First-principles data

crystal & symmetry & system & theory & result & lab value \\
\hline
CaLaPbSn5 & Pmmm & (2,2) superlattice & DFT (PBEsol) & theoretical bandgap 0.0 eV & - \\
AlGaPAs & P-4m2 & (2,2) superlattice & HSE06@PBE & theoretical bandgap 1.8 eV & - \\
NbO2F & P4/mmm & - & B3LYP & theoretical bandgap 2.7 eV & NbO2F (alloy, Pm-3m): band gap = 3.29 eV (UV-vis diffuse reflectance) \\
PdRh & Pmmn & (2,2) superlattice & DFT (PBE) & average bond length from Rh to its 12 closest atoms 2.736 Å & - \\
InGaO3 & R3c & - & DFT (PBEsol) & CBM effective mass 0.18 m_0 & - \\
BaAsBr & Cc & - & DFT (PBEsol) & V/N 33 Å^3/atom & - \\
TiGaAl2Sb2As2 & P-4m2 & (2,2) superlattice & DFT (PBE) & magnetic moment 0.1 μB per atom & - \\
Bi2Se3 & - & 2D sheet, 180°-twisted bilayer, Se-on-Se stacking & r2SCAN+rVV10 & electron affinity 5.0 eV & - \\
TaNbW2S4Se4 & Pm & (1,1) superlattice & PBE+D3(BJ) & density of states N(E) averaged over approximately EF ± 0.4 eV 0.438 states/eV per atom & - \\
LaZn2 & P6/mmm & - & DFT (PBEsol) & V/N 21 Å^3/atom & LaZn2 (Imma): volume = 23.00 Å³/atom (diffraction) \\
InAlPSb & P3m1 & - & DFT (PBEsol) & V/N 27 Å^3/atom & - \\
TaNbSb4 & P2/c & 2 + 2 superlattice & DFT (PBEsol) & V/N 22 Å^3/atom & - \\